Calculated properties

| Formula | Space group | System | measured | Theory | Mean atomic volume [A^3/atom] |
|---|---|---|---|---|---|
| HfSiGe2O8 | C2/m | - | - | PET-OMAD-S (machine-learned potential) | 9.7 |
| wurtzite BeO | P63mc | -2% biaxial strain in the (10-10) plane | unstrained BeO (P63mc): volume = 6.90 Å³/atom (diffraction) | rMS-RPBEl | 6.9 |
| MgHg₂Se₂Te | Imm2 | - | - | PET-OMat-S (machine-learned potential) | 31.6 |
| YbLu₃Co₈ | P4̄m2 | - | - | MACE-MPA-0 (machine-learned potential) | 14.9 |
| ordered Cd₀.₅Zn₀.₅GeBi₂ | I4̄ | - | - | PET-OMat-S (machine-learned potential) | 34.9 |
| ZnNiP | P4/nmm | - | - | PET-OMat-S (machine-learned potential) | 13.4 |
| CdGeAsSb | Cc | (100) biaxial strain, ε = -1% | - | PET-OMat-S (machine-learned potential) | 29.1 |
| ordered AlP₀.₇₅Sb₀.₂₅ | Amm2 | uniaxial [100] strain of +2% | - | vdW-DF3-opt2 | 22.9 |